Calculated properties

HSE06 predicts that C15 NbCr$_2$ [Fd$\bar{3}$m, cubic] ([001] axis strained uniaxially by -1.6%) has an average volume per atom of 13.5 Å³/atom. As measured, unstrained NbCr2 (Fd-3m) has a volume of 14.13 Å³/atom (diffraction). r2SCAN predicts that tetragonal InAl$_2$PAs$_2$ [I$\bar{4}$m2, tetragonal] ([110] axis strained uniaxially by -1%) has an average volume per atom of 23.6 Å³/atom. HSE06 predicts that tetragonal Ti$_2$PdZn [I4/mmm, tetragonal] has an average volume per atom of 15.4 Å³/atom. HSE06 gives Co2ZrGe2 [I4/mmm] an average volume per atom of 14.2 Å³/atom. r2SCAN predicts that monoclinic ordered SrCaMgAs$_{0.5}$P$_{1.5}$ [Cm, monoclinic] has an average volume per atom of 25.3 Å³/atom. mBEEF gives tetragonal MoFe$_2$AlN [P4/mmm, tetragonal] an average volume per atom of 11.7 Å³/atom. r2SCAN+SOC predicts that orthorhombic Pb$_3$SnS$_2$Se$_2$ [Cmmm, orthorhombic] (external pressure of 6 GPa) has an average volume per atom of 24.9 Å³/atom. PBEsol gives orthorhombic Ti$_2$W$_2$CN [Imm2, orthorhombic] an average volume per atom of 12.1 Å³/atom.